compound; symmetry; system; functional; average volume per atom [Å^3/atom]; experiment
Ge5C; P3m1; -; GFN1-xTB (tight binding); 21; -
Ti2InN; P63/mmc; -0.75% uniaxial strain along [11-20]; DFT-PBEsol; 14; -
cubic pyrochlore calcium pyrotantalate; -; -; MACE-MPA-0 (machine-learned potential); 13; volume = 12.67 Å³/atom (diffraction)
Fe2Co3Ag3; P4mm; -; SevenNet-0 (machine-learned potential); 14; -
Lu2TiCoO6; Fm-3m; -; SevenNet-l3i5 (machine-learned potential); 11; -
SrZn2; Fd-3m; -; PET-MAD-S 1.6 (machine-learned potential); 23; SrZn2 (Imma): volume = 24.28 Å³/atom (diffraction)
CaCu5-type YNi5; -; -; SevenNet-l3i5 (machine-learned potential); 14; volume = 13.65 Å³/atom (diffraction)
CaNiH3; Pm-3m; -; DFT-r2SCAN; 9; volume = 8.96 Å³/atom (diffraction)